First-principles data

* BiSb3Se4Te2, neutral Vac_{Sb} center (site 3 of 3) in a sheet, cell size N_atoms = 20: LDA (remark: doubtful) work function 5.82 eV
* LaPd2Sb2(1 0 0) surface in P4/nmm, 9.3 Å thick: AM05 work function 3.95 eV
* bcc iron(1 1 1) surface in Im-3m, 4.0 Å thick: LDA work function 4.32 eV [expt.: work function = 4.3 eV (single crystal, (111) face)]
* TiGeSi in F222, (110) surface, 8.4 Å film: BLYP work function 3.70 eV
* Pb6S5Se(0 1 0) surface in C2/m, 18.9 Å thick: PBEsol work function 4.22 eV
* FeCo2Ni2, (100) surface slab, with a thickness of about 11 Å, orientation given in the ordered crystal's own axes: PBE work function 4.62 eV
* ordered Pb2Si0.5Ge0.5(1 0 1) surface in P4/mmm, 4.1 Å thick: PBE (remark: doubtful) work function 3.81 eV
* SnBiSbS4, neutral Vac_{Sn} center in a sheet, cell size N_atoms = 28: LDA (remark: doubtful) work function 5.91 eV
* aluminum diboride, (10-11) surface slab, thickness ≈ 12 Å, Mg substituted for the outermost Al: PBEsol work function 3.99 eV
* NbCrGe(10-10) surface in P-62m, 5.8 Å thick: PBEsol (remark: doubtful) work function 4.43 eV
* rhombohedral Sb in R-3m, (0001) surface, 14.7 Å film: PBEsol work function 4.26 eV [expt.: Sb (rhombohedral, R-3m): work function = 4.6 eV]
* C40 niobium disilicide(0001) surface, 4.4 Å thick: PW91 work function 4.38 eV [expt.: NbSi2 (P6222): work function = 4.18 eV (298 K)]
* LiAl3, (111) surface slab, roughly 12 angstroms thick: revPBE work function 3.91 eV
* SnBi, (100) surface slab, roughly 9 angstroms thick: PBE work function 4.20 eV
* alpha-molybdenum disilicide(0 0 1) surface in I4/mmm, 11.7 Å thick: rVV10 work function 4.57 eV [expt.: MoSi2 (I4/mmm): work function = 4.5 eV (approximate mid-value of reported values)]
* FeNiSe2(11-20) surface in P-3m1, 5.4 Å thick: optB86b-vdW (remark: doubtful) work function 5.00 eV
* 1T-NbS2 in P-3m1, sheet, 3 layers: r²SCAN work function 5.48 eV
* AgCuIn4 in Cmme, (110) surface, 4.7 Å film: optB88-vdW work function 4.37 eV
* RhCoAl2(1 1 0) surface in P4/mmm, 6.2 Å thick: PBE work function 4.78 eV
* rhenium(0001) surface in P63/mmc, 6.7 Å thick: PBE work function 5.03 eV [expt.: Re (hcp, P63/mmc): work function = 5.5 eV ((0001) face, highest reported value)]
* 3R-niobium diselenide, 2D form, 4L: MS2 work function 5.70 eV [expt.: NbSe2 (P63/mmc): work function = 5.9 eV]
* HfNi3 in R-3m, (0001) surface, 6.3 Å film: r2SCAN+rVV10 work function 4.73 eV
* CoPtGeSi(1 0 0) surface in P21, 14.4 Å thick: PBE work function 4.66 eV
* D019 Ti3Sn(0001) surface in P63/mmc, 9.4 Å thick: PBEsol work function 4.39 eV
* 1T-CrTe2 in P-3m1, sheet, 2 layers: r2SCAN+rVV10 work function 5.51 eV
* MoReS4 in Pm, 2D form, 2L: vdW-DF-cx work function 4.43 eV
* Mn2PdNi, (110) surface slab, with a thickness of about 8 Å, orientation given in the ordered crystal's own axes: PBE work function 4.52 eV
* L12 TiCo3(1 1 1) surface in Pm-3m, 6.1 Å thick: PBE (remark: doubtful) work function 4.43 eV
* HfSTe in P3m1, 2D form, layer count 1: PBE+D3(BJ) work function 4.73 eV
* PtNiGe2(1 0 0) surface in Pmn21, 7.3 Å thick: PBE work function 4.64 eV
* ZrVSi(0 0 1) surface in P4/nmm, 14.5 Å thick: PBE work function 2.87 eV
* vanadium dioxide, (100) surface slab, thickness ≈ 11 Å, Se substituted for the outermost O: LDA work function 5.23 eV